Simulation summary

Crystal; Space group; System; measured; Functional; Remark; Mean atomic volume [A^3/atom]
HfTiN2; P4/mmm; -; -; LDA; -; 10
ZrWTe8; P422; +0.8% uniaxial strain along [110]; -; PET-OMat-S (machine-learned potential); -; 30
tetrairon nitride; Pm-3m; spins ferromagnetic; Fe4N (P-43m): volume = 10.89 Å³/atom (diffraction); PW91; doubtful; 11
Mg6SeSTe4; P3; -; -; LDA; -; 29
trigonal K3NaCr2O8; -; at 3 GPa; K3NaCr2O8 (P-3m1) at ambient pressure: volume = 15.96 Å³/atom (diffraction); PBE; -; 15
Nb2VN3; C2/m; -; -; PBE; -; 10
Li2CS3; P63/mcm; -; -; MACE-MPA-0 (machine-learned potential); -; 16
H4MnO2Cl2; C2/m; -; volume = 13.22 Å³/atom (diffraction); PBEsol; not the ground state; 13
hexagonal close-packed niobium; -; -; Nb (Im-3m): volume = 18.56 Å³/atom (diffraction); LDA; -; 18
Al2AsSb; P-4m2; -; -; PET-MAD-S 1.6 (machine-learned potential); -; 26
scandium tantalate; P-4m2; -; -; MACE-MPA-0 (machine-learned potential); -; 11
Co3NiSi8; I4/mmm; -0.75% uniaxial strain along [110]; -; PBE; -; 13
SnGeSi2O8; Pmmm; +1% uniaxial strain along [010]; -; MACE-MPA-0 (machine-learned potential); -; 10
KCaZrTaO6; F-43m; -; -; PBEsol; -; 13
GaBN2; P-62m; -; -; rev-vdW-DF2; -; 12
hafnium nitride; F-43m; -; HfN (Fm-3m): volume = 11.53 Å³/atom (diffraction); PBEsol; -; 14
AgAu2Ga; F-43m; -; -; PET-MAD-S 1.6 (machine-learned potential); -; 17
Li3Al2; R-3m; +1.2% biaxial strain in the (11-20) plane; -; MACE-MPA-0 (machine-learned potential); -; 16
Cu2PdSn; P21/m; +0.5% biaxial strain in the (001) plane; -; r2SCAN; -; 15
CsCl-type cesium iodide; Pm-3m; -2.4% biaxial strain in the (110) plane; unstrained CsI (Pm-3m): volume = 47.62 Å³/atom (diffraction); PBE; -; 49
Sc4GaN5; R-3m; -; -; PET-OMAD-S (machine-learned potential); -; 11
PbSi2; C2/m; -0.8% biaxial strain in the (001) plane; -; PET-OMat-S (machine-learned potential); -; 26
CsCrP2Se7; C2; at 2 GPa; -; PBE; -; 28
GeSi9; I-4; -0.8% biaxial strain in the (001) plane; -; MACE-MPA-0 (machine-learned potential); -; 21
WMoS2Te2; P-6m2; -0.5% uniaxial strain along [0001]; -; PBE+D3(BJ); -; 20
CaAl2Ge2; P-3m1; -; volume = 21.68 Å³/atom (293 K, diffraction); PBEsol; -; 21
fcc tantalum; -; -; Ta (P-421m): volume = 18.34 Å³/atom (diffraction); PBEsol; -; 18
Pb3ZnSe4; R-3m; -; -; PET-MAD-S 1.6 (machine-learned potential); -; 27
Si4GeSn3; Cm; +2.4% biaxial strain in the (001) plane; -; PET-OMat-S (machine-learned potential); -; 27
FeCoPt2; R3m; -; -; PBEsol; -; 13
rutile HfO2; P42/mnm; at 3 GPa; HfO2 (P21/c) at ambient pressure: volume = 11.53 Å³/atom (diffraction); MACE-MPA-0+D3(BJ) (machine-learned potential); -; 12
Cd3ZnS2Se2; R3m; -3% biaxial strain in the (11-20) plane; -; PET-OMat-S (machine-learned potential); -; 26